Calculated properties

a learned potential, on a structure that the potential relaxed and DFT didn't gives Ba3F4 in #164 a volume by a learned potential, on a structure that it relaxed and DFT didn't of 26.38 Å³ per atom, a formation energy by a learned potential, on a structure that it relaxed and DFT didn't of -3.486 eV per atom and an energy above rivals by a learned potential, on a structure that it relaxed and DFT didn't of 115 meV per atom.
r2SCAN gives TiTaH3 in #129 a highest vibration at Γ, without the longitudinal shift of 1398 cm⁻¹, a lowest optical vibration of 124 cm⁻¹ and a frequency of H in step with its own copies of 1239 cm⁻¹.
r2SCAN predicts that tantalum oxyphosphate in #62 has a net magnetic moment of 0.00 μB per atom.
PBEsol predicts that Ta2Ni3P3 in #38 has a net magnetic moment of 0.00 μB per atom.
r2SCAN gives LaRh2Ge2 in I4/mmm a volume of 18.8 Å³ per atom.
Experimentally, NaAsSe2 (Pc) has a band gap of 1.75 eV (powder, optical absorption edge). HSE06 predicts that NaAsSe2 in #9 has a theoretical least direct gap of 1.95 eV.
r2SCAN gives PtGeS in #29 (temperature: 300) a lattice thermal conductivity in its best direction at 300 K by the Boltzmann equation in r2SCAN of 25.57 W/(m K), a mean lattice thermal conductivity with one isotope of each element at 300 K by the Boltzmann equation in r2SCAN of 23.61 W/(m K), a share of the heat-carrying phonons' scattering that is by four-phonon collisions at 300 K by the Boltzmann equation in r2SCAN of 3 % and a free path beyond which half of the heat is carried at 300 K by the Boltzmann equation in r2SCAN of 143.8 nm.
r2SCAN gives RbLaAu2Hg2 in #164 a net magnetic moment of 0.00 μB per atom.
derived from perturbation theory for the dielectric response (r2SCAN) predicts that NaTaN2 in #166 has a largest principal refractive index of 3.11 and a largest principal Born charge of Ta of 8.71 e.
r2SCAN predicts that PbZnS2 in Pnma has a net magnetic moment of 0.00 μB per atom.
r2SCAN predicts that Pd2CuAl3 in #164 has a share of sunlight that a flat surface absorbs of 33 %, a plasmonic quality −ε1/ε2 at 633 nm of 0.11, a reflectance at 633 nm of 43 %, a transmittance of daylight through a film 10 nm thick of 36 %, a contrast of the reflectance between polarisations at 633 nm of 6 points and a mean ε2 of the transitions between bands from 800 to 2500 nm of 22.6.
r2SCAN+rVV10 gives PbMgSe2 in #31 a static dielectric constant of 40.1.
r2SCAN predicts that PbGa2O4 in #40 (temperature: 300) has a lattice thermal conductivity in its best direction at 300 K by the Boltzmann equation in r2SCAN of 1.30 W/(m K), a lattice thermal conductivity in its worst direction at 300 K by the Boltzmann equation in r2SCAN of 1.20 W/(m K), a ratio of the best direction's lattice thermal conductivity to the worst's at 300 K by the Boltzmann equation in r2SCAN of 1.08, a mean lattice thermal conductivity with one isotope of each element at 300 K by the Boltzmann equation in r2SCAN of 1.24 W/(m K), a mean width of the phonons, as a share of their frequency, in r2SCAN at 300 K of 5.0 % and a share of the lattice thermal conductivity that is tunnelling between modes in r2SCAN at 300 K of 26 %.
r2SCAN gives CdTh2N2 in #139 a formation energy of -1.41 eV per atom.
r2SCAN+rVV10 gives titanium oxyfluoride in #9 a lowest optical vibration of 107 cm⁻¹, a highest vibration at Γ, with the longitudinal shift of 1022 cm⁻¹ and a total width of the hyperbolic ranges of 676 cm⁻¹.
r2SCAN predicts that CsRuPt3P2 in I4/mmm has a net magnetic moment of 0.00 μB per atom.